Calculated properties

compound; space group; system; functional; remark; result; experiment
Ca4Zn2N2BiSb; P4/mmm, no. 123; 100% unlike-species pairs, P4/mmm ordering; PBEsol; -; volume 20 Å³/atom; -
AlGaPSb; P3m1, no. 156; [0001]–[11-20] shear strain: +1.12%; PBEsol; -; "energy relative to the unstrained cell 0.263 meV/atom; shear stress 0.302 GPa"; -
InCuBe2Te4; I-42m, no. 121; -; PBEsol; -; "hole mass (harmonic mean over directions) 0.217 m_e; shear modulus (Hill average) 27.86 GPa; Young's modulus (Hill average) 71.58 GPa; elastic constant C11 80.31 GPa; elastic constant C12 42.30 GPa"; -
Al3Ga2BAs6; Cm, no. 8; -1.2% (010) biaxial strain; GFN1-xTB (tight binding); -; "energy relative to the unstrained cell 2.535 meV/atom; mean in-plane stress, positive in tension -1.636 GPa"; -
CuMnHf4; P4/mmm, no. 123; -; r2SCAN; -; "density of states within about 0.2 eV of the Fermi level 1.016 states/eV per atom; spin polarisation near the Fermi level -45.49 %; largest spin moment on one atom 2.439 μB"; -
AlCo4Hf3; R-3m, no. 166; -; rev-vdW-DF2; doubtful: it includes the strain energy of another functional's geometry; energy of formation -0.5 eV/atom; -
WSrF6; Fm-3m, no. 225; input structure in space group I4/m; PBEsol; -; energy relative to the P312 structure -23.48 meV/atom; -
Ni3FeY4; I4/mmm, no. 139; -; SevenNet-l3i5 (machine-learned potential); -; energy of formation -0.2 eV/atom; -
BiInCsH; P3m1, no. 156; +2% (0001) biaxial strain; sX-LDA; doubtful: the gap is so narrow that the bands may be crossed or inverted; calculated smallest direct gap 0.045 eV; -
In2Ag3Cu3; R-3m, no. 166; +3% (10-10) biaxial strain; HLE17; doubtful: the k-mesh, or the interpolation on it, may be too coarse; density of states within about 0.2 eV of the Fermi level 0.276 states/eV per atom; -
In2Au3Ag3; C2, no. 5; +2% (001) biaxial strain; r2SCAN; -; "longest distance from In to its first shell of neighbours 3.057 Å; strain normal to the (001) plane -2.834 %"; -
C15 Fe2Zr; Fd-3m, no. 227; -; PBEsol; -; "density 8.138 g/cm³; mean distance to the nearest neighbour 2.587 Å; lattice constant a 6.919 Å; mean distance from the Zr site to its 16 nearest neighbours 2.900 Å"; density = 7614 kg/m³, or 7.614 g/cm³ (C15 Laves, polycrystal, theoretical density from lattice constant, XRD), a = 7.072 Å (C15 (MgCu2 type))
ScYCs2Se4; P-3m1, no. 164; -; SevenNet-l3i5 (machine-learned potential); -; lowest optical phonon at the zone centre (negative if imaginary) 31.26 cm⁻¹; -
ZrW3S6Te2; Imm2, no. 44; uniaxial strain ε = +1% along [001]; optB88-vdW; -; density of states within about 0.4 eV of the Fermi level 0.408 states/eV per atom; -
In2PdPtLa; P4/nmm, no. 129; -; PET-OMat-S (machine-learned potential); -; volume 23 Å³/atom; -
Cu4KRbCl4I2; Pm, no. 6; -; GLLB-SC; -; calculated band gap 4.5 eV; -
Ni2SSe; Cmmm; -; r2SCAN; -; volume 17 Å³/atom; -
C24H16S2; P21/c; at 1 GPa; HSE06+D3; -; "longest distance from C to its first shell of neighbours 1.494 Å; change in volume -6.904 %"; -
TaHfTi2C2N2; C2/m, no. 12; -; HSE06; -; volume 11 Å³/atom; -
CsAsCl6; F-43m; on the lattice of CsVCl6; HSE06; -; "calculated smallest direct gap 2.509 eV; shear modulus (Hill average) 1.75 GPa; Young's modulus (Hill average) 4.73 GPa; elastic constant C11 6.63 GPa; elastic constant C12 4.72 GPa; elastic constant C44 2.62 GPa"; -
Hf2WSe3Te3; Cm, no. 8; under 4 GPa; HSE06; -; calculated band gap 0.0 eV; -
Cu3Ag; Pmmn, no. 59; -; PET-OMAD-S (machine-learned potential); -; bulk modulus 140 GPa; -
C18H10Cl2O2S2; P-1; -; r2SCAN0; -; calculated smallest direct gap 2.846 eV; optical gap = 2.08 eV (295 K, optical spectroscopy)
Ga3Sc5N8; C222, no. 21; -; vdW-DF-cx; -; calculated band gap 1.1 eV; -
C10H8As3O6Nb; C2; -; PBEsol; -; calculated smallest direct gap 1.613 eV; -
CuMoNbTi; Pmmm, no. 47; +1% (001) biaxial strain; PBEsol; -; volume 15 Å³/atom; -
NbTiSb; I4mm, no. 107; -; vdW-DF-cx; -; energy of formation -0.3 eV/atom; -
Ga2Al4P3Sb3; P-4m2; P-4m2 order with 22% unlike pairs; r2SCAN; -; volume 25 Å³/atom; -
Cu3TiZr2; P4/mmm, no. 123; -; HSE06; -; volume 17 Å³/atom; -
Ni9AuSn2; P4/mmm; -; MACE-MPA-0 (machine-learned potential); -; energy of formation -0.1 eV/atom; -
BeLi2SiTe4; P1, no. 1; -; HSE06; -; calculated band gap 1.2 eV; -
Co6CrY; P4/mmm, no. 123; -; PBEsol; doubtful; "elastic constant C44 86.82 GPa; Poisson's ratio (Hill average) 0.308; longitudinal speed of sound in a polycrystal 5.699 km/s; transverse speed of sound in a polycrystal 3.005 km/s; elastic Debye temperature 437.7 K"; -